## Ti2O3 (#167), on the lattice of Fe2O3
LAK results
remark: doubtful
electronic DOS in a window of about ±0.2 eV centered on the Fermi energy: 0.264 states/eV per atom

## NiPtIr2Si4 (#6), -3% biaxial strain in the (001) plane, other dimensions held
DFT (PBEsol) results
electronic DOS in a window of about ±0.2 eV centered on the Fermi energy: 0.196 states/eV per atom
energy difference ΔE with respect to the unstrained lattice: 42.66 meV/atom
avg. in-plane stress (+ = tension): -17.56 GPa

## Nb4TaN5 (#8), +1.5% biaxial strain in the (001) plane
rev-vdW-DF2 results
electronic DOS in a window of about ±0.2 eV centered on the Fermi energy: 0.102 states/eV per atom

## TlSr (#221), +2.4% biaxial strain in the (001) plane, other dimensions held
DFT (PBEsol) results
electronic DOS in a window of about ±0.2 eV centered on the Fermi energy: 0.588 states/eV per atom
mean carrier speed at the Fermi energy: 7.676 10⁵ m/s
energy difference ΔE with respect to the unstrained lattice: 7.836 meV/atom
avg. in-plane stress (+ = tension): 1.528 GPa

## Si4GeSn3 (#160), +1.6% biaxial strain in the (0001) plane, other dimensions held
DFT (PBEsol) results
electronic DOS in a window of about ±0.2 eV centered on the Fermi energy: 0.166 states/eV per atom
energy difference ΔE with respect to the unstrained lattice: 5.351 meV/atom
avg. in-plane stress (+ = tension): 2.135 GPa

## Sn4HgS2Te3 (#107), at 1 GPa
DFT-LDA results
electronic DOS in a window of about ±0.2 eV centered on the Fermi energy: 0.264 states/eV per atom

## beta′-RuNb, -1.2% uniaxial strain along [110]
DFT (PBEsol) results
electronic DOS in a window of about ±0.2 eV centered on the Fermi energy: 1.152 states/eV per atom
mean carrier speed at the Fermi energy: 4.697 10⁵ m/s
σ (uniaxial, tension positive): -2.014 GPa

## Ni3PtSi4 (#6)
r2SCAN meta-GGA results
electronic DOS in a window of about ±0.2 eV centered on the Fermi energy: 0.284 states/eV per atom

## RhPd (R-3m)
DFT (PBEsol) results
electronic DOS in a window of about ±0.2 eV centered on the Fermi energy: 1.714 states/eV per atom
mean carrier speed at the Fermi energy: 3.326 10⁵ m/s

## VWS4 (#187), -3% biaxial strain in the (0001) plane, other dimensions held
PBE+D3(BJ) results
electronic DOS in a window of about ±0.2 eV centered on the Fermi energy: 0.378 states/eV per atom
spin polarization P close to the Fermi level: -17.11 %
maximum site-projected spin moment: 0.484 μB
energy difference ΔE with respect to the unstrained lattice: 27.53 meV/atom
avg. in-plane stress (+ = tension): -8.970 GPa

## Sn2Na (#139)
DFT (PBEsol) results
electronic DOS in a window of about ±0.2 eV centered on the Fermi energy: 0.471 states/eV per atom

## FeSb2 (Pnnm)
DFT-LDA results
electronic DOS in a window of about ±0.2 eV centered on the Fermi energy: 0.932 states/eV per atom
spin polarization P close to the Fermi level: -66.60 %
maximum site-projected spin moment: 0.995 μB

## Sc2YN3 (#139), -2.25% biaxial strain in the (110) plane
AM05 results
electronic DOS in a window of about ±0.2 eV centered on the Fermi energy: 0.032 states/eV per atom
energy difference ΔE with respect to the unstrained lattice: 18.36 meV/atom
avg. in-plane stress (+ = tension): -11.06 GPa

## rock-salt ZrN (Fm-3m)
DFT-LDA results
electronic DOS in a window of about ±0.2 eV centered on the Fermi energy: 0.323 states/eV per atom
mean carrier speed at the Fermi energy: 10.43 10⁵ m/s
GH: 165.9 GPa
aggregate Young's modulus Y (VRH): 416.6 GPa
elastic modulus C11: 622.9 GPa
elastic modulus C12: 114.3 GPa
measured: shear modulus = 157 GPa (cubic rocksalt), Young's modulus = 510 GPa (fcc), C11 = 471 GPa (295 K, neutron scattering), C12 = 88 GPa (295 K, neutron scattering)

## VTa4C5 (#166)
DFT (PBE) results
electronic DOS in a window of about ±0.2 eV centered on the Fermi energy: 0.397 states/eV per atom

## AuPd (#166), +0.75% biaxial strain in the (0001) plane
revPBE results
electronic DOS in a window of about ±0.2 eV centered on the Fermi energy: 0.633 states/eV per atom
mean carrier speed at the Fermi energy: 5.014 10⁵ m/s
energy difference ΔE with respect to the unstrained lattice: 1.344 meV/atom
avg. in-plane stress (+ = tension): 1.466 GPa